Computed values

crystal  symmetry  case  theory  remark  atomic volume [Å³/atom]  lab value
trigonal Rb₃HCl₂  P3̄m1  -  PBEsol  -  32.3  -
chalcopyrite CdSnAs2  I-42d  -1.5% biaxial strain in the (100) plane  SG4  -  27.6  -
CdInAsS  R3m  -  MACE-MPA-0 (machine-learned potential)  -  28.1  -
triclinic MgGa₂Se₂STe  P1  -  PBEsol  -  25.8  -
tetragonal Sc₃CoPt₂  P4/mmm  -  HSE06  doubtful  17.3  -
orthorhombic BeMg₃Se₂Te₂  Pmm2  -  vdW-DF3-opt2  -  27.1  -
Si2GeSn  Fmm2  +1% uniaxial strain along [001]  PET-OMat-S (machine-learned potential)  -  26.2  -
orthorhombic CoPt₃O₆  Cmmm  -  PBEsol  not the ground state  11.0  -
monoclinic MoPAs  C2/m  -  r²SCAN  -  15.7  -
rhombohedral TaNb₃C₃  R3m  -  r²SCAN  -  12.4  -
anti-Ruddlesden-Popper Ca4Sb2O  I4/mmm  -  PET-OMAD-S (machine-learned potential)  -  24.8  volume = 25.53 Å³/atom (diffraction)
orthorhombic Zn₂ZrO₄  Imma  -  rigid-ion Morse (force field)  -  11.7  -